Experimentally, Tm (P63/mmc) has a bulk modulus of 44.5 GPa (hexagonal). At the rev-vdW-DF2 level, hcp Tm shows a bulk modulus B of 48 GPa.
In experiments on TmPO4 (I41/amd), the bulk modulus is 144 GPa (zircon, 300 K, high-pressure XRD). At the PBEsol, Reuss's bound at 300 K, on the crystal relaxed again in that level, zircon-type TmPO4 shows a bulk modulus B of 148 GPa.
When Ba2YCu4O8 (Cmmm) is measured, the bulk modulus is 106 GPa (Birch equation fit to low-pressure data, with B'=39, neutron diffraction under pressure). According to vdW-DF2, Reuss's bound, as under hydrostatic pressure, Ba2YCu4O8 (Cmmm) has a bulk modulus B of 87 GPa.
In experiments on RbBr (Fm-3m), the bulk modulus is 13 GPa (rocksalt, 293 K). At the RPA level, NaCl-type RbBr (geometry: r2SCAN-rVV10) shows a bulk modulus B of 15 GPa.